Simulation summary

Crystal & Symmetry & Case & Theory & Volume [A^3/atom] & measured \\
\hline
Zr2CN & Pnma & - & LDA & 12.0 & - \\
ZrOTe & I$\bar{4}$m2 & - & MACE-MPA-0 (machine-learned potential) & 22.1 & - \\
CdMnS$_{2}$ & Cm & +1.2% [100] uniaxial strain & PBE & 23.7 & - \\
SrGaSiH & P3m1 & - & r2SCAN & 18.9 & volume = 19.00 Å³/atom (diffraction) \\
Nb4TiN5 & I4/mmm & - & SevenNet-l3i5 (machine-learned potential) & 10.9 & - \\
SrFe$_{2}$PbO$_{6}$ & P4/mmm & - & LDA & 10.7 & - \\
ordered Sr$_{0.5}$Ca$_{0.5}$TiO$_{3}$ & I$\bar{4}$2m & (001) plane strained biaxially by -0.8% & MACE-MPA-0 (machine-learned potential) & 11.8 & - \\
ordered Ge$_{0.375}$Si$_{0.625}$ & Cm & (100) plane strained biaxially by +1.5% & Tersoff (force field) & 22.6 & - \\
cubic KTO & - & - & vdW-DF-cx & 12.7 & volume = 12.69 Å³/atom (298 K, diffraction) \\
HfTi3Si2Ge2 & Pm & -1.5% biaxial strain in the (001) plane & PET-OMAD-S (machine-learned potential) & 15.4 & - \\
CdHgZnSe$_{3}$ & Imm2 & -1.5% [100] uniaxial strain & PBE & 28.0 & - \\
Ag$_{3}$AsSe$_{4}$ & I$\bar{4}$2m & - & PET-OMat-S (machine-learned potential) & 26.9 & - \\